Simulation summary

Sc4CdZnO8 (F-43m), neutral O interstitial, 28-atom cell, from the pure elements by rSCAN (remark: doubtful: it includes the strain energy of another functional's geometry) → formation energy 1.41 eV
lutetium scandium hafnium nitride (Lu2Sc2HfN4) (Cm) by OFR2 (remark: doubtful: it includes the strain energy of another functional's geometry) → energy of mixing from Sc4HfN4 and Lu4HfN4 in the I4/m structure 14.52 meV/atom
NbWSi3C5 (P3m1), neutral Cu at an interstitial site (Cu(i)), 40-atom cell, chemical potentials of the pure elements by PET-OMAD-S (machine-learned potential) (remark: doubtful: the cells may differ in a second way, such as a distortion that only some of them made, so their differences needn't come from the stated change) → formation energy -0.58 eV
La-Pt-Ga-Al compound LaPtGa2Al4 (P4/mmm) by r2SCAN+rVV10 → density of states within about 0.4 eV of the Fermi level 0.201 states/eV per atom
potassium chromium oxide (KCrO2) (P63/mmc), neutral O vacancy (V(O)), supercell size: 32 atoms by HSE12 (remark: not the ground state) → calculated widest gap near the Fermi level 2.566 eV, calculated gap between filled and empty levels 2.566 eV, net spin moment of the cell 24 μB, largest spin moment on one atom 2.665 μB
titanium sulfide (TiS3) (P21/m), Au-for-Ti substitution (Au(Ti)), 1 in every 8 substituted by LDA+U (remark: doubtful: the moment doesn't fit the electron count, so bands are partly filled on this k-mesh) → calculated widest gap near the Fermi level 0.328 eV, calculated gap between filled and empty levels 0.000 eV [observed: undoped TiS3 (P21/m): band gap 1.3 eV]
cadmium mercury zinc telluride (Cd3HgZn2Te6) (P3m1), neutral Cu at an interstitial site (Cu(i)), 36-atom cell, chemical potentials of the pure elements by DFT (LDA) (remark: doubtful: it includes the strain energy of another functional's geometry) → formation energy 1.81 eV
Mo2Si3C5 (0 1 0) (Imm2), d_slab = 15.3 Å by DFT (r2SCAN) → work function 5.11 eV
Pt-Ag-Cu compound Pt2AgCu4 (R3m), (11-20) slab, d_slab = 6.7 Å by BEEF-vdW → density of states within about 0.2 eV of the Fermi level 0.505 states/eV per atom
InAl5Sb5As (Pm) by DFT (PBEsol) → hole mass (harmonic mean over directions) 0.146 m_e, energy of mixing from InAl5Sb6 and InAl5As6 in the Pm structure 10.74 meV/atom
FeIr2Rh (Pmm2) by DFT (PBEsol) (remark: not the ground state) → density of states within about 0.4 eV of the Fermi level 1.134 states/eV per atom, spin polarisation near the Fermi level -5.04 %, largest spin moment on one atom 2.396 μB
MgMnBi2S4Cl2 (C2/m) by DFT (r2SCAN) (remark: not the ground state) → volume 22.9 Å³ per atom
TbPdIn (P-62m) by MACE-MPA-0 (machine-learned potential) → volume 22.4 Å³ per atom
cesium calcium cadmium iodide (Cs2CaCdI6), (10-10) film, roughly 7 angstroms thick by rev-vdW-DF2 → electron affinity 2.89 eV
Cs2SiH2F4 (0 1 0) (C2/m), d_slab = 5.9 Å by DFT (r2SCAN) → surface energy 0.37 J/m²
Sc2RhGeSi (C2/m) by DFT (r2SCAN) → lattice constant a 10.12 Å, lattice constant b 4.047 Å, lattice constant c 9.619 Å, density 5.617 g/cm³, mean distance to the nearest neighbour 2.558 Å, β of the conventional cell 118.3 °
Sr-Pd-Cu compound Sr3PdCu (P21/m), (1 0 0) slab, d_slab = 14.1 Å by hybrid DFT (HSE06) → density of states within about 0.2 eV of the Fermi level 0.406 states/eV per atom
Mg-Mn-Pd compound Mg2MnPd3 (P-3m1) by DFT (r2SCAN) (remark: not the ground state; without LO-TO splitting) → highest zone-center phonon frequency 289 cm⁻¹
Ba3Ag8 (Immm), Pd substituting for Ag (site 3 of 4), 6.25% Pd by DFT (r2SCAN) → lattice constant a 4.511 Å, lattice constant b 4.797 Å, lattice constant c 27.92 Å, mean distance from the doped site to its 3 nearest neighbours 2.687 Å, change in volume per atom -1.064 %
Mg-Ti-Nb compound MgTi2Nb (P4/mmm) by DFT (r2SCAN) → lattice constant a 3.312 Å, lattice constant c 6.779 Å, density 4.755 g/cm³, mean distance to the nearest neighbour 2.833 Å, shortest distance between two atoms 2.769 Å
delafossite CuGaO2 (R-3m), (10-10) surface, 6.9 Å film by HISS+SOC → calculated band gap 0.00 eV [observed: bulk CuGaO2 (R-3m): band gap 2.55 eV (powder, optical absorption)]
Ni6Zn2C (P4/mmm), neutral Ni vacancy (12-fold site), 36-atom cell, from the pure elements by vdW-DF2 (remark: doubtful: it includes the strain energy of another functional's geometry) → formation energy 0.37 eV
YNi2SiP (1 0 0) (I4mm), d_slab = 3.9 Å by PBEsol+DMFT → calculated band gap 0.00 eV
Ag2HgGeS2Te2 (Fmm2), Sb substituting for Te, 1 in 8 by DFT (PBEsol) → lattice constant a 8.077 Å, lattice constant b 8.691 Å, lattice constant c 12.06 Å, mean distance from the doped site to its 4 nearest neighbours 2.686 Å, change in volume per atom -0.775 %
CdSiP2 (I-42d), Pb-for-Cd substitution (Pb(Cd)), 1 in every 10 substituted by r2SCAN+rVV10 → calculated widest gap near the Fermi level 0.693 eV, calculated gap between filled and empty levels 0.460 eV [observed: undoped CdSiP2 (chalcopyrite, I-42d): band gap 2.2 eV (298 K)]
tantalum molybdenum chromium nitride (Ta2Mo3CrN6) (C2/m) by DFT (PBEsol) → density of states within about 0.4 eV of the Fermi level 0.430 states/eV per atom
CaCu4SbAs (Cmmm) by DFT (r2SCAN) → volume 16.8 Å³ per atom
Ag3Al (P-6m2), (11-20) surface, 7.2 Å film by hybrid DFT (HSE06) → calculated band gap 0.00 eV
Sc2AsSb (P4/mmm) by hybrid DFT (HSE06) (remark: doubtful: it includes the strain energy of another functional's geometry) → formation energy -1.31 eV per atom
L12 TaCo3, Sn-for-Ta substitution (Sn(Ta)), 1 in every 8 substituted by optPBE-vdW → density of states within about 0.4 eV of the Fermi level 1.197 states/eV per atom
molybdenum tungsten oxide (MoWO6) (P1) by N12 (remark: doubtful) → bulk modulus 136 GPa
Chevrel-phase Mo3S4, vanadium-for-Mo substitution, 1 in every 12 substituted by DFT (r2SCAN) → substitution energy -0.71 eV